Computed values

Formula, Space group, System, Functional, Remark, Result, experiment
iridium oxide (IrO₃), R3̄c, -1% (112̄0) biaxial strain, DFT (r2SCAN), -, volume 10.6 Å³ per atom, -
TiZrSrBaO₆, F4̄3m, uniaxial strain ∥ [001]: +1.5%, hybrid DFT (HSE06), -, calculated smallest direct gap 3.822 eV, -
gold tin antimonide (AuSnSb), P4₂22, -, hybrid DFT (HSE06), doubtful: it includes the strain energy of another functional's geometry, ΔH_f 0.02 eV per atom, -
ZnV2O4, I41/amd, at 4 GPa, DFT-PBEsol, -, lattice constant a 5.812 angstrom; unit cell dimension c 8.334 angstrom; crystal density 5.456 g/cc; average distance from each atom to its closest neighbor 1.938 angstrom; minimum distance from O to its nearest neighbors 1.919 angstrom; distance from oxygen to the furthest atom in its first coordination sphere 2.007 angstrom, "ZnV2O4 (I41/amd) at ambient pressure: a = 5.953, c = 8.374 Å (1.8 K, neutron powder diffraction); ZnV2O4 (spinel, Fd-3m) at ambient pressure: density = 5.17 g/cm³ (X-ray density)"
SnHg3S4, P-43m, -, DFT-PBEsol, -, frequency of the lowest Γ-point optical mode (negative values denote imaginary frequencies) 18.87 cm⁻¹; Δn (n_e − n_o) 0.000, -
Gd₂CN₂O₂, P3̄m1, -, mTASK, -, largest on-site spin moment 6.773 μ_B, -
GaZn₂AgS₂Se₂, Cm, -, SevenNet-0+D3(BJ) (machine-learned potential), -, K_0 62 GPa, -
lead tin telluride (PbSnTe₂), Pmm2, -, PET-OMat-S (machine-learned potential), -, ΔH_f -0.35 eV per atom, -
titanium tantalum silicide (TiTaSi), I4/mmm, -, DFT (LDA), -, D(E) averaged from about 0.2 eV below to about 0.2 eV above E_F 0.554 states/eV per atom, -
CoSnAl2, Cmcm, on the lattice of CoGaAl2, DFT (r2SCAN), -, average distance from each atom to its closest neighbor 2.430 angstrom; mean distance d_avg of the 13 nearest atoms from the Sn site 2.818 angstrom, -
potassium actinium bismuth sulfide (K₂AcBiS₄), P2/m, lattice parameters set to K₂AcBiSe₄ values, B3LYP, -, calculated band gap 2.85 eV, -
potassium manganese arsenide (KMnAs), P4/nmm, -, DFT (LDA), not the ground state; doubtful: it includes the strain energy of another functional's geometry, ΔH_f -0.24 eV per atom, -
magnesium silver aluminum telluride (MgAgAlTe₃), Cm, -, GW (G0W0 from r2SCAN), -, calculated band gap 1.90 eV, -
BaCa₂Zn₁₁ intermetallic, Immm, strained +1.12% in shear between [001] and [100], HISS, -, calculated band gap 0.00 eV, -
titanium vanadium molybdenum oxide (TiV₂MoO₆), R3, -, MACE-MPA-0 (machine-learned potential), doubtful: it relaxed to a cell whose proportions differ from the given one's by over 8%, frequency of the lowest Γ-point optical mode (negative values denote imaginary frequencies) 67.65 cm⁻¹, -
InS, Pnnm, -3% uniaxial strain along [100], TASK, -, conduction-band effective mass 0.44 mₑ, "unstrained InS (orthorhombic, Pnnm): electron mass = 0.4 m_e"
CoIr3Ge2, P-6m2, at 8 GPa, PET-OMAD-S (machine-learned potential), -, volume 13.1 Å³ per atom, -
Sc₂H₂FBr₃, P3m1, strained +4.5% in shear between [112̄0] and [0001], BEEF-vdW, -, E(ε) − E(0) 0.386 meV per atom; shear stress τ 0.149 GPa, -
cadmium molybdenum fluoride (CdMoF₆), R3̄, +0.8% (0001) biaxial strain, PET-OMat-S (machine-learned potential), doubtful: it relaxed to a cell whose proportions differ from the given one's by over 8%, volume 17.1 Å³ per atom, -
niobium gallium chloride (Nb₂GaCl₆), C2/m, -, r2SCAN+rVV10, -, crystal density 3.727 g/cc; average distance from each atom to its closest neighbor 2.551 angstrom; lattice constant a 12.68 angstrom; b 3.350 angstrom; unit cell dimension c 10.56 angstrom; conventional unit-cell parameter β 111.6 degrees, -
manganese boride (MnB₄), Immm, -1.2% (100) biaxial strain, PBEsol+DMFT, -, calculated band gap 0.00 eV, -
rubidium niobium oxide (Rb₃NbO₄), I4̄2m, "(100)-plane biaxial strain: +4.5%, cell clamped out of plane", GW (G0W0 from PBEsol), -, calculated smallest direct gap 4.835 eV, -
C₂H₄P₄, Cc, -, r2SCAN+D3(BJ), -, volume 16.2 Å³ per atom, -
HfPd₇ intermetallic, Fm3̄m, pressure: 3 GPa, optB86b-vdW, -, calculated band gap 0.00 eV, -